DFT results

Compound & Symmetry & Functional & Electrical resistivity at 300 K [micro-ohm cm] & expt. \\
\hline
Co2MnSn & Fm-3m & GGA-PBEsol & 8.1 & - \\
Fe2P-type Pd2Ge & - & r2SCAN meta-GGA & 17.0 & - \\
kagome FeSn & P6/mmm & GGA-PBEsol & 30.0 & resistivity 75 μΩ cm (single crystal, along c, 295 K, low end of the abstract's range over current directions) \\
Mn3Sn2 & Pnma & GGA-PBEsol & 130.0 & - \\
Co2Pd & I4/mmm & GGA-PBEsol & 3.0 & - \\
ErPdIn & P-62m & r2SCAN meta-GGA & 48.0 & - \\
Sc4Ni3Rh & Pmmm & r2SCAN meta-GGA & 9.4 & - \\
2H-Ag & - & r2SCAN meta-GGA & 2.0 & Ag (fcc, Fm-3m): resistivity 1.62 μΩ cm (293 K) \\
Sc2SiS & Cmcm & r2SCAN meta-GGA & 39.0 & - \\
Ca5YZn6 & Cmmm & r2SCAN meta-GGA & 25.0 & - \\
ErNi2Ge2 & I4/mmm & r2SCAN meta-GGA & 23.0 & - \\
ScZrSnC & P63mc & PBEsol with spin–orbit coupling & 15.0 & - \\